First-principles data

NaCoRhF6 [P312]
functional: DFT-HSE06
calculated direct gap Eg^dir: 4.18 eV

Cr(O2)F4 [P-1]
functional: DFT-HSE06
calculated direct gap Eg^dir: 0.78 eV

Sr2BiNiO6 [I4/m]
functional: DFT-HSE06
calculated direct gap Eg^dir: 1.79 eV
bandgap calculated with spin–orbit coupling (SOC): 0.86 eV

Ba2Ag2SeS2 [C2/m]
functional: DFT-HSE06
calculated direct gap Eg^dir: 2.10 eV
bandgap calculated with spin–orbit coupling (SOC): 1.94 eV

Ag2GeO3 [Cmc21]
functional: DFT-HSE06
calculated direct gap Eg^dir: 1.57 eV
bandgap calculated with spin–orbit coupling (SOC): 1.18 eV
measured: Ag2GeO3 (phase not stated): band gap = 1.8 eV

Ca5Pb9MnSi9O33 [P-6]
functional: DFT-HSE06
calculated direct gap Eg^dir: 3.54 eV
bandgap calculated with spin–orbit coupling (SOC): 3.40 eV

La2U2Se7 [Imm2]
functional: DFT-HSE06
calculated direct gap Eg^dir: 1.24 eV

Ce4TiO4Te4 [C2/m]
functional: DFT-HSE06
calculated direct gap Eg^dir: 0.49 eV

MgIrTlH6 [P312]
functional: DFT-HSE06
calculated direct gap Eg^dir: 3.44 eV
bandgap calculated with spin–orbit coupling (SOC): 2.18 eV
calculated Eg^dir (with SOC): 2.91 eV

C26H24N6O4 [P-1]
functional: DFT-HSE06
calculated direct gap Eg^dir: 3.02 eV
bandgap calculated with spin–orbit coupling (SOC): 3.02 eV

RbAcSnS4 [P2_1/m]
functional: r2SCAN+rVV10
calculated direct gap Eg^dir: 2.73 eV
bandgap calculated with spin–orbit coupling (SOC): 2.68 eV

Mo2O3 [R-3c]
functional: GW (G0W0@r2SCAN)
calculated direct gap Eg^dir: 1.98 eV
bandgap calculated with spin–orbit coupling (SOC): 1.90 eV
Z factor at the valence band edge: 0.72
quasiparticle renormalization factor Z at the CBM: 0.71

Rb2ThBr4Cl2 [C2/m]
functional: DFT-HSE06
calculated direct gap Eg^dir: 5.36 eV
bandgap calculated with spin–orbit coupling (SOC): 5.31 eV
calculated Eg^dir (with SOC): 5.31 eV

Rb2HfO3 [Cmcm]
functional: DFT-HSE06
calculated direct gap Eg^dir: 5.08 eV
bandgap calculated with spin–orbit coupling (SOC): 5.04 eV
calculated Eg^dir (with SOC): 5.08 eV

SrPbSn2Se4 [P2/m]
functional: r2SCAN+rVV10
calculated direct gap Eg^dir: 0.38 eV
bandgap calculated with spin–orbit coupling (SOC): 0.00 eV

RbIn2UBr6 [R3]
functional: DFT-HSE06
calculated direct gap Eg^dir: 2.99 eV

La2MoTe3O12 [Pnma]
functional: DFT-HSE06
calculated direct gap Eg^dir: 4.86 eV
bandgap calculated with spin–orbit coupling (SOC): 4.82 eV
calculated Eg^dir (with SOC): 4.84 eV

PSeCl [C2/m]
functional: DFT-HSE06
calculated direct gap Eg^dir: 2.72 eV
bandgap calculated with spin–orbit coupling (SOC): 2.63 eV

NaBrO4·H2O [C2/c]
functional: DFT-r2SCAN
calculated direct gap Eg^dir: 4.26 eV

TlBa2PuO6 [C2/m]
functional: DFT-r2SCAN
calculated direct gap Eg^dir: 1.43 eV
bandgap calculated with spin–orbit coupling (SOC): 1.07 eV

HfGeTe4 [Cmc21]
functional: DFT-HSE06
calculated direct gap Eg^dir: 0.87 eV
bandgap calculated with spin–orbit coupling (SOC): 0.65 eV
calculated Eg^dir (with SOC): 0.73 eV
measured: optical gap = 0.6 eV (assuming an indirect gap, at room temperature, from a Tauc plot of absorption)

BaReO4Cl [Pmn21]
functional: DFT-r2SCAN
calculated direct gap Eg^dir: 3.96 eV
bandgap calculated with spin–orbit coupling (SOC): 3.82 eV

Nb3O7F [Cmmm]
functional: DFT-HSE06
calculated direct gap Eg^dir: 3.70 eV
bandgap calculated with spin–orbit coupling (SOC): 2.97 eV
measured: band gap = 3.39 eV (powder, UV-Vis diffuse reflectance)

PaSnCl6 [R-3]
functional: DFT-HSE06
calculated direct gap Eg^dir: 3.10 eV

C9H6O8Pb2 [P-1]
functional: DFT-HSE06
calculated direct gap Eg^dir: 4.17 eV
bandgap calculated with spin–orbit coupling (SOC): 4.11 eV
calculated Eg^dir (with SOC): 4.14 eV

C10H4O9Sr2 [C2/c]
functional: r2SCAN+rVV10
calculated direct gap Eg^dir: 3.28 eV

BaY2TiN4 [Cmcm]
functional: DFT-HSE06
calculated direct gap Eg^dir: 2.46 eV
bandgap calculated with spin–orbit coupling (SOC): 2.18 eV

Cs7TaAs4 [Pmn2_1]
functional: r2SCAN+rVV10
calculated direct gap Eg^dir: 1.24 eV
bandgap calculated with spin–orbit coupling (SOC): 1.14 eV

SrNpBr6 [C2/m]
functional: DFT-HSE06
calculated direct gap Eg^dir: 2.96 eV

SrYCuSe2S [Cmcm]
functional: DFT-HSE06
calculated direct gap Eg^dir: 2.32 eV
bandgap calculated with spin–orbit coupling (SOC): 1.94 eV

GdHS [P63/mmc]
functional: DFT-HSE06
calculated direct gap Eg^dir: 2.86 eV

YTaIr2Sb2 [Pmn21]
functional: DFT-r2SCAN
calculated direct gap Eg^dir: 1.37 eV
bandgap calculated with spin–orbit coupling (SOC): 0.87 eV